DFT results

When vanadium iron germanide (VFe6Ge) (space group P4/mmm) is calculated with r2SCAN, the ΔHf is -0.09 eV atom⁻¹.
We ran r2SCAN on AgCuAl2O4 (space group P-6m2) and found that its optical dielectric constant calculated with r2SCAN is 5.30.
When orthorhombic Pd2Sn (NM calculation) is calculated with r2SCAN, the average volume per atom is 17.1 Å3/atom.
When the (010) surface of Ta3SnC (space group Cmcm) is calculated with r2SCAN, the r2SCAN-calculated energy of nondissociative adsorption of NH3 is -1.09 eV.
We ran r2SCAN on a (110)-oriented surface of palladium silicide (Pd6Si) (space group Cmcm) and found that its work function Φ is 4.74 eV.
When cesium scandium selenide (Cs3ScSe3) (space group P21/c) is calculated with r2SCAN, the B0 is 15 GPa.
When a (031)-oriented surface of potassium niobate (KNbO3) (space group Amm2) is calculated with r2SCAN+rVV10, the surface energy γ is 1.18 J/m^2.
When ordered InTe0.5Se0.5 (space group P-6m2) is calculated with G0W0@r2SCAN (with r2SCAN's spin-orbit coupling added), the computed spin-orbit-corrected G0W0 minimum direct gap is 0.80 eV and the smallest vertical gap minus band gap by single-shot GW including spin-orbit effects is 0.00 eV.
In experiments on Na2O2 (P-62m), the volume is 12.48 Å³/atom (diffraction). We ran r2SCAN+rVV10 on sodium peroxide (Na2O2) (space group P-62m) and found that its average volume per atom is 12.0 Å3/atom.
We ran HSE06 on ordered Mg0.2Hg0.8Te (space group I-4) and found that its net magnetic moment μ is 0.00 μ_B/atom.
We ran r2SCAN on Ti3B4 (space group Immm) and found that its shear modulus G is 227 GPa and its modulus of elasticity is 513 GPa.
When Y3MnNi8 (space group R3m) is calculated with r2SCAN, the density ρ is 7.56 g cm⁻³, the formation energy with respect to competing phases is 3 meV atom⁻¹, the cohesive energy per atom is 4.75 eV atom⁻¹ and the DOS at the Fermi level is 0.70 per eV per atom.
We ran r2SCAN on Nd3P2Te (space group P-3m1) and found that its ΔHf is -1.84 eV atom⁻¹.
We ran r2SCAN+rVV10 on the (20-3) surface of BiS2 (space group C2/m) (remark: may be polar) and found that its surface energy γ is 0.56 J/m^2.
We ran r2SCAN on a (0001)-oriented surface of Pd3Au2Bi intermetallic (space group P-3m1) and found that its surface energy γ is 1.05 J/m^2.
We ran r2SCANh on Hg8 Mg8 O1 S31 Zn16 (space group Cm) and found that its computed energy gap including spin-orbit interaction is 2.48 eV, its density ρ is 4.67 g cm⁻³ and its formation energy with respect to competing phases is 58 meV atom⁻¹.
When bismuth titanium niobium oxide (BiTiNbO6) (space group Pna21) is calculated with r2SCAN, the self-trapping energy EST for electrons is 0.27 eV, the self-trapped electron level depth is 1.04 eV and the Ti-site electron polaron level below the conduction band edge is 1.04 eV.
We ran an optimally tuned hybrid (PBE-based) on rock-salt lithium chloride and found that its computed Eg^dir − Eg (optimally tuned hybrid) is 0.00 eV, its tuned amount of Fock exchange in the short range is 47.4 % and its spread of the WF selected for tuning is 1.36 Å².
When a (101)-oriented surface of indium monosulfide (InS) (space group I4/mmm) is calculated with r2SCAN, the surface energy γ is 0.29 J/m^2.
We ran PET-MAD on a (0001)-oriented surface of manganese cobalt germanide (Mn6Co5Ge) (space group P3m1) and found that its adsorption energy of intact CO from a machine-learned potential, with geometries optimized by the same potential is -2.46 eV.
We ran r2SCAN on a (110)-oriented surface of clinopyroxene calcium magnesium metasilicate (remark: about 0.9 eV more on a face of like energy) and found that its semi-local DFT electron affinity (EA) is 1.78 eV and its depth of the valence band maximum below the vacuum level in semilocal DFT is 7.74 eV.
When the (210) surface of Nb3N (space group Pnma) is calculated with r2SCAN, the work function Φ is 4.10 eV.
When Na1 O8 S2 Tl1 (space group C2/m) is calculated with r2SCAN+rVV10, the ΔHf is -1.52 eV atom⁻¹.
We ran HSE06 on ordered MgSe0.875S0.125 (space group F-43m) and found that its computed energy gap including spin-orbit interaction is 3.51 eV.